| Crystal | Symmetry | System | measured | Method | Result |
|---|---|---|---|---|---|
| delafossite PrCuO2 | - | under uniaxial strain of -2% in the [1-100] direction | unstrained PrCuO2 (R-3m): volume = 17.34 Å³/atom (diffraction) | PET-OMat-S (machine-learned potential) | mean atomic volume 17.7 Å^3/atom |
| SnGe3Si2N8 | C2, monoclinic | - | - | PET-MAD-S 1.6 (machine-learned potential) | polycrystalline shear modulus in the Voigt-Reuss-Hill approximation 107.3 GPa; Hill-averaged Young's modulus 275.7 GPa |